DFT results

DFT (r2SCAN) run on β-Ta2H in C222 finished: elastic constant (C44) = 54.6 GPa, elastic constant (C55) = 81.5 GPa, elastic constant (C66) = 84.3 GPa
r2SCAN+rVV10 shifted to the HSE06 gap run on Pb3In2Br8 in C2/m finished: refractive index at long wavelengths = 2.17, electronic permittivity = 4.71, refractive index at 589 nm = 2.31, birefringence at long wavelengths = 0.073, birefringence at 589 nm = 0.117, Abbe number = 10
r2SCAN+U run on Ca2CrVO7 in Cm finished: electron mass (along c) = 1.8 m_e, electron mass (normal to the bc plane) = 5.1 m_e
DFT (r2SCAN) run on sodium tin sulfide Na6Sn2S7 in C2/c, No. 15 finished: formation energy = -1.1 eV per atom
r2SCAN+rVV10 run on O2SbCl2F6 in P-1, No. 2 finished: electrons per atom (filled shells, O 2p) = 3.5, band centre from the valence band top (filled shells, O 2p) = -6.07 eV, electrons per atom (filled shells, F 2p) = 5.6, band centre from the valence band top (filled shells, F 2p) = -2.53 eV
DFT (r2SCAN) run on barium yttrium platinum oxide Ba2YPtO6 in Fm-3m, No. 225 finished: states at Fermi level with spin-orbit coupling = 0.50 per eV per atom
r2SCAN+rVV10 run on silver manganese aluminum telluride Ag2MnAlTe4 in I-4, No. 82 finished: band centre from the Fermi level (filled shells, Te 5s) = -11.13 eV, electrons per atom (filled shells, Te 5p) = 4.6, band centre from the Fermi level (filled shells, Te 5p) = -2.52 eV
r2SCAN+U run on francium uranium fluoride Fr2UF8 in I4/mmm, No. 139 finished: volume = 27 Å³ per atom
DFT (r2SCAN) run on La-Ir-Ag-Zn compound La2IrAgZn4 in Amm2, No. 38 finished: electrons per atom (filled shells, Ag 4d) = 9.7, band centre from the Fermi level (filled shells, Ag 4d) = -5.63 eV, electrons per atom (filled shells, Zn 3d) = 10, band centre from the Fermi level (filled shells, Zn 3d) = -7.31 eV
DFT (r2SCAN) run on Y-Rh-Au-Al compound Y2RhAu3Al4 in P-4m2, No. 115 finished: absorption of a small sphere in water (400 to 700 nm) = 22 μm²/μm³, absorption of a small sphere in water (700 to 1350 nm) = 6.3 μm²/μm³
r2SCAN+rVV10 run on Y6GeAs2Te3 in C2/m finished: colour CIELAB (L*) = 62, colour CIELAB (a*) = 0.00, colour CIELAB (b*) = -1, colour CIELAB (C*) = 1
r2SCAN+rVV10 shifted to the HSE06 gap run on cesium rubidium iridium chloride Cs2RbIrCl6 in Fm-3m, No. 225 finished: refractive index at long wavelengths = 1.76, electronic permittivity = 3.08, refractive index at 589 nm = 1.78, Abbe number = 37, onset of direct absorption at 1 per μm = 5.70 eV, theoretical onset above band gap = 2.05 eV
r2SCAN+rVV10 shifted to the HSE06 gap run on C12H16N2O4 in P21/c finished: refractive index at 589 nm (at 46° from a) = 1.55, refractive index at 589 nm (along b) = 1.83, refractive index at 589 nm (at 36° from c) = 1.90
hybrid DFT (HSE06) run on sodium titanium pyrophosphate in P21/c, No. 14 finished: theoretical least direct gap = 3.21 eV
DFT (r2SCAN) run on K2Cd(SeO4)2·2H2O in P-1 finished: volume = 13 Å³ per atom [experiment: volume = 13.14 Å³/atom (diffraction)]
DFT (r2SCAN) run on nickel zinc phosphide Ni20Zn3P6 in Fm-3m, No. 225 finished: mean Bader basin volume (Ni) = 11.0 Å³, mean Bader basin volume (Zn) = 12.0 Å³, mean Bader basin volume (P) = 11.8 Å³
r2SCAN+U shifted to the HSE06 gap run on Sr2FeP3O12 in C2/c, No. 15 finished: theoretical onset above band gap = 0.02 eV, onset of direct absorption at 10 per μm = 2.06 eV, efficiency of an ideal solar cell 0.5 μm thick by direct absorption = 22.6 %
r2SCAN+U run on UGeMoO6 in P42nm, No. 102 finished: theoretical least direct gap = 2.07 eV, theoretical band gap with spin-orbit coupling = 1.89 eV
DFT (r2SCAN) run on Sc-Rh-Ga compound Sc2RhGa in P4/mmm, No. 123 finished: width of hyperbolic range = 0.00 eV, mean interband ε2 from 800 to 2500 nm = 25
DFT (r2SCAN) run on zirconium cobalt phosphide ZrCo3P2 in C2/m, No. 12 finished: nearest neighbours (Co–P) = 2.11 Å, nearest neighbours (Zr–P) = 2.73 Å, nearest neighbours (Zr–Co) = 2.77 Å
DFT (r2SCAN) run on La-Rh-Bi compound La4Rh7Bi6 in Im-3m, No. 229 finished: shear modulus = 41.7 GPa, Young's modulus = 110 GPa, Poisson ratio = 0.32, density = 10.9 g/cm³, hydrostatic bulk modulus = 104 GPa, universal anisotropy index = 0.08
DFT (r2SCAN) run on La2ZnIn3 in Pmm2 finished: colour CIELAB (L*) = 76, colour CIELAB (a*) = 4, colour CIELAB (b*) = 4, colour CIELAB (C*) = 5
DFT (r2SCAN) run on platinum indium boride Pt3InB in R-3m, No. 166 finished: interband ε2 (3 eV) = 14, interband ε2 (5 eV) = 6.4
DFT (r2SCAN) run on HfPd2Au4 in C2/m finished: interband ε2 (3 eV) = 15, interband ε2 (5 eV) = 7.6
r2SCAN+rVV10 run on Ge3TeSe2 in P3m1 finished: mean Bader charge (Ge) = 0.59 e, mean Bader charge (Te) = -0.41 e, mean Bader charge (Se) = -0.68 e
r2SCAN+rVV10 run on rubidium cadmium zinc phosphide Rb2CdZnP2 in P-6m2, No. 187 finished: mean Bader charge (Rb) = 0.75 e, mean Bader charge (Cd) = 0.37 e, mean Bader charge (Zn) = 0.46 e, mean Bader charge (P) = -1.16 e
DFT (r2SCAN) run on Zr-Rh-Zn compound Zr3Rh4Zn in R-3m, No. 166 finished: permittivity at 633 nm (ε1) = 5.2, permittivity at 633 nm (ε2) = 13
r2SCAN+U run on MnV2O10P2 in P21/c, No. 14 finished: electrons per atom (filled shells, Mn 3d) = 5.1, band centre from the valence band top (filled shells, Mn 3d) = -2.57 eV, electrons per atom (filled shells, V 3d) = 3.0, band centre from the valence band top (filled shells, V 3d) = -3.48 eV, electrons per atom (filled shells, P 3p) = 1.0, band centre from the valence band top (filled shells, P 3p) = -6.44 eV
DFT (r2SCAN) run on Mn-Ru-Ir compound Mn2RuIr in P4/mmm, No. 123 finished: theoretical band gap with spin-orbit coupling = 0.00 eV
DFT (r2SCAN) run on sodium hexathiohypodiphosphate in C2/m, No. 12 finished: bulk over shear modulus = 1.66, longitudinal sound speed = 4.49 km/s, transverse sound speed = 2.59 km/s, mean sound speed = 2.88 km/s, Debye temperature = 303 K, minimum lattice thermal conductivity = 0.67 W/(m K)
r2SCAN+U+rVV10 run on cadmium iron bromide CdFe2Br8 in C2/m, No. 12 finished: bulk over shear modulus = 2.02, longitudinal sound speed = 2.15 km/s, transverse sound speed = 1.17 km/s, mean sound speed = 1.31 km/s, Debye temperature = 124 K, minimum lattice thermal conductivity = 0.25 W/(m K)
DFT (r2SCAN) run on cesium magnesium cobalt hydride CsMgCoH6 in P312, No. 149 finished: shear modulus = 14.8 GPa, Young's modulus = 38.4 GPa, Poisson ratio = 0.30, density = 3.10 g/cm³, hydrostatic bulk modulus = 31.4 GPa, universal anisotropy index = 1.8